Compound; Symmetry; System; Functional; Remark; Vacuum work function [eV]; observed
(001) orthorhombic Al6Ga2Co surface; Immm, #71; d_slab = 12.4 Å; DFT-r2SCAN; doubtful: the k-mesh, or the interpolation on it, may be too coarse; 4.6; -
NiAu2Zn2; C2/m; (001) surface, 5.3 Å film; DFT (LDA); -; 4.7; -
(11-20) hexagonal Ni3Co surface; P-6m2, #187; d_slab = 4.9 Å; DFT-HSE06; doubtful: the cells may be in different spin or electronic states, so their differences needn't come from the stated change; 4.2; -
(11-20) rhombohedral RhKSe2 surface; R-3m, #166; d_slab = 5.8 Å; TASK; -; 3.2; -
(11-20) δ-Al3Pd2 surface; -; d_slab = 4.2 Å; r²SCAN+D3(BJ); -; 4.7; -
Sc3MnAl3Si2; P-62m; (10-10) surface, 17.1 Å film; DFT-HSE06; not the ground state; 3.3; -
BaCoSi2; -; (100) film, about 10 Å thick (on the ordered crystal's own axes), with Ca for the outermost Ba; SOGGA; -; 3.8; -
Mg4NiCu; P4/mcc; (101) surface, 6.0 Å film; DFT-r2SCAN; -; 3.8; -
(100) monoclinic FeCaO2Cl surface; C2/m, #12; d_slab = 14.1 Å; DFT-PBEsol; not the ground state; 4.9; -
Mg2PdSn2; I41/amd; (001) surface, 4.9 Å film; DFT-r2SCAN; doubtful; 4.0; -
Ba4CaZn; -; (101) film, about 8 Å thick (on the ordered crystal's own axes); PBEsol+D3(BJ); -; 2.4; -
(100) monoclinic Pt5Rh2Mo2 surface; C2/m, #12; d_slab = 8.2 Å; DFT-HSE06; -; 4.9; -
CoTi2Si2; P4/mbm; (100) surface, 11.8 Å film; DFT-PBEsol; -; 4.1; -
hexagonal Na3P; P63/mmc; (10-10) surface, 8.5 Å film; DFT-r2SCAN; -; 3.0; -
(100) tetragonal SnNi6TeSe surface; I4mm, #107; d_slab = 7.4 Å; DFT-PBEsol; -; 4.6; -
(010) monoclinic CuLa2Si2 surface; C2/m, #12; d_slab = 8.4 Å; DFT-HSE06; -; 3.0; -
(010) monoclinic Al5Ti surface; C2/m, #12; d_slab = 4.3 Å; DFT-PBEsol; -; 4.2; -
monoclinic vanadium ditelluride; C2/m, #12; 2D slab, 1 monolayer; rMS-RPBEl; -; 4.8; VTe2 (P-3m1): work function 4.7 eV (film, 1 layer, (001) face, 300 K, synchrotron photoemission)
(11-20) rhombohedral SnScO2 surface; R-3m, #166; d_slab = 9.6 Å; MS1; -; 3.4; -
(100) monoclinic InAu8 surface; C2/m, #12; d_slab = 17.2 Å; DFT-HSE06; doubtful; 4.8; -
(10-10) trigonal In2ZnLa3 surface; P-3m1, #164; d_slab = 9.4 Å; DFT-PBEsol; -; 3.2; -
(11-20) trigonal InAgAu2Sb surface; P3m1, #156; d_slab = 8.6 Å; r²SCAN+SOC; -; 4.5; -
(10-10) trigonal AlCu2 surface; P-3m1, #164; d_slab = 10.7 Å; DFT-r2SCAN; -; 4.5; -
(001) monoclinic Zn2IrMg2 surface; C2/c, #15; d_slab = 9.9 Å; r²SCAN+D3(BJ); -; 4.0; -